Computed values

According to GGA-PBEsol, KBeSb in P63mc (remark: doubtful) has a static permittivity of 10.9.
According to GGA-PBE, V2NbTa5C8 in #10 (uniaxial strain ε = +0.5% along [100]) has a density of states within about 0.4 eV of the Fermi level of 0.394 states/eV per atom, an energy relative to the unstrained cell of 0.415 meV/atom and a uniaxial stress, positive in tension of 2.530 GPa.
At the PBE+D3(BJ) level, sodium selenate in #70 (uniaxial strain ε = +2.4% along [001]) shows a volume of 14.4 Å³/atom. Experiment gives unstrained Na2SeO4 (Fddd) a volume of 13.94 Å³/atom (diffraction).
According to GGA-PBE, GeSnO3 in #38 (external pressure of 2.5 GPa) has a volume of 13.5 Å³/atom.
According to r²SCAN, Cu3S2 in #99 has a density of states within about 0.2 eV of the Fermi level of 0.640 states/eV per atom.
According to DFT-LDA, AlInP2 in #156 (uniaxial strain ε = +2% along [1-100]) has a hole mass (harmonic mean over directions) of 0.241 m_e.
At the DFT-LDA level, ZrSe2 in P42/nmc shows a volume of 23.2 Å³/atom.
At the GGA-PBEsol level, La3ScO6 in R3 shows a mean electron mass of 0.77 m_e.
According to Stillinger-Weber (force field), Cd6S3Se2Te in P3m1 has a shear modulus (Hill average) of 32.16 GPa, a Young's modulus (Hill average) of 80.69 GPa, an elastic constant C11 of 99.11 GPa, an elastic constant C12 of 33.38 GPa, an elastic constant C13 of 30.76 GPa and an elastic constant C33 of 105.5 GPa.
At the rev-vdW-DF2 level, BiRuO3 in P4mm shows a volume of 12.8 Å³/atom.
According to GFN1-xTB (tight binding), Ge3Si in #160 (+2.4% biaxial strain parallel to (11-20), zero out-of-plane strain) (remark: without LO-TO splitting) has a top optical phonon of 296 cm-1.
According to PBE+U, V4Ni3MgO12 in #12 has a largest spin moment on one atom of 1.760 μB.